compound & symmetry & case & functional & remark & result & experiment \\
\hline
TiWN & P3m1 & (11-20) surface, 4.5 Å film & DFT (LDA) & - & E_vac − E_F 3.17 eV & - \\
In2Al3As5 & Cm & - & HSE03 & - & computed largest gap near E_F 1.400 eV; computed E_LUMO − E_HOMO 1.400 eV & - \\
orpiment (As2S3) & - & sheet, thickness 1 layer & rev-vdW-DF2 & - & ΔE_f -0.12 eV/atom & - \\
gray selenium (Se) & - & - & PBE+D3(BJ) & - & computed largest gap near E_F 0.425 eV; computed E_LUMO − E_HOMO 0.425 eV & band gap = 1.8 eV (hexagonal selenium, quoted experimental value) \\
Sc2CS & P3m1 & (11-20) surface, 5.6 Å film & DFT-HSE06 & - & VBM depth below vacuum 3.76 eV & - \\
Al10MoW & P312, No. 149 & - & DFT-r2SCAN & - & density of states N(E) averaged over approximately E_F ± 0.4 eV 0.180 states/eV per atom & - \\
CsKSnCl6 & F-43m & - & PET-MAD-S 1.6 (machine-learned potential) & - & ΔE_f -1.76 eV/atom & - \\
O3Y2(0001) surface & R-3c, No. 167 & 12.5 Å thick layer & HSE06@PBE & - & conduction band minimum below the vacuum level 0.96 eV & O3Y2 (Ia-3): electron affinity = 1.84 eV \\
AgPtAu & C2/c & - & optB88-vdW & - & density of states N(E) averaged over approximately E_F ± 0.4 eV 0.479 states/eV per atom & - \\
wurtzite MgO(10-10) surface & - & 8.6 Å thick layer & TPSS & doubtful: it includes the strain energy of another functional's geometry & surface energy per unit area 1.31 J/m2 & MgO (Fm-3m): mean surface energy = 1 J/m² (298 K, in vacuum or inert gas) \\
Hf3Ni2Si3 & Cmcm, No. 63 & V_Hf (q = 0) (16-fold site), 48-atom cell, chemical potentials of the pure elements & DFT (LDA) & - & formation energy 4.14 eV & - \\
Sc4Se3Te3 & - & V_Se (q = 0) (6-fold site) in a sheet, cell size N_atoms = 20 & DFT-HSE06 & - & VBM depth below vacuum 5.16 eV & - \\
IOY & - & N_O in a sheet, 1 in every 8 substituted & DFT-PBEsol & - & ΔE_sub 5.53 eV & - \\
Cd2HgS4Zn & P3m1, No. 156 & V_S (q = 0) (next to 1 Cd and 3 Hg), cell size N_atoms = 32 & DFT-PBEsol & - & average nearest-neighbor outward relaxation at the defect site -0.267 angstrom; largest atomic shift in the host crystal 0.565 angstrom & - \\
LiBaGaP2 & I-4m2 & (100) surface, 4.0 Å film & DFT-PBEsol & - & surface energy per unit area 0.63 J/m2 & - \\
diamond cubic Si & Fd-3m, No. 227 & - & DFT-PBE & - & speed of sound (longitudinal, polycrystalline) 8.753 km s⁻¹; transverse sound velocity v_t of the polycrystalline aggregate 5.348 km s⁻¹; elastic Debye temperature θ_D 643.5 K & longitudinal speed of sound = 9050 m/s (average value), transverse speed of sound = 5.34 km/s, Debye temperature = 645 K (cubic, single crystal) \\
O3PbS3Sb2 & Cm, No. 8 & - & DFT-PBEsol & - & directionally averaged hole effective mass (harmonic mean) 1.161 mₑ & - \\
CrO4Ta & Cmmm, No. 65 & V_O (q = 0) (next to 2 Cr and 1 Ta), 24-atom cell, chemical potentials of the pure elements & DFT-PBEsol & - & formation energy 5.12 eV & - \\
Cd2Te3Zn(010) surface & Imm2, No. 44 & 6.7 Å thick layer & PET-MAD-S 1.6+D3(BJ) (machine-learned potential) & - & surface energy per unit area 0.44 J/m2 & - \\
Ge2MoSi4W2 & Imm2, No. 44 & V_Ge (q = 0), cell size N_atoms = 27 & DFT-PBE & - & density of states N(E) averaged over approximately E_F ± 0.4 eV 0.359 states/eV per atom & - \\
Cd6Hg2SSeTe6 & R3m, No. 160 & - & PET-MAD-S 1.6 (machine-learned potential) & - & B_0 40 GPa & - \\
AlGaPSb & R3m, No. 160 & S_P, 1 in every 7 substituted & vdW-DF-C09 & doubtful: it includes the strain energy of another functional's geometry & ΔE_sub 0.03 eV & - \\
Cl6CsInLiRb & R3m, No. 160 & - & SevenNet-0 (machine-learned potential) & - & V/N 28.9 Å³/atom & - \\
Ge2IrNi3Si2(100) surface & I4mm, No. 107 & 11.6 Å thick layer & CHGNet 0.3.0 (machine-learned potential) & - & surface energy per unit area 0.46 J/m2 & - \\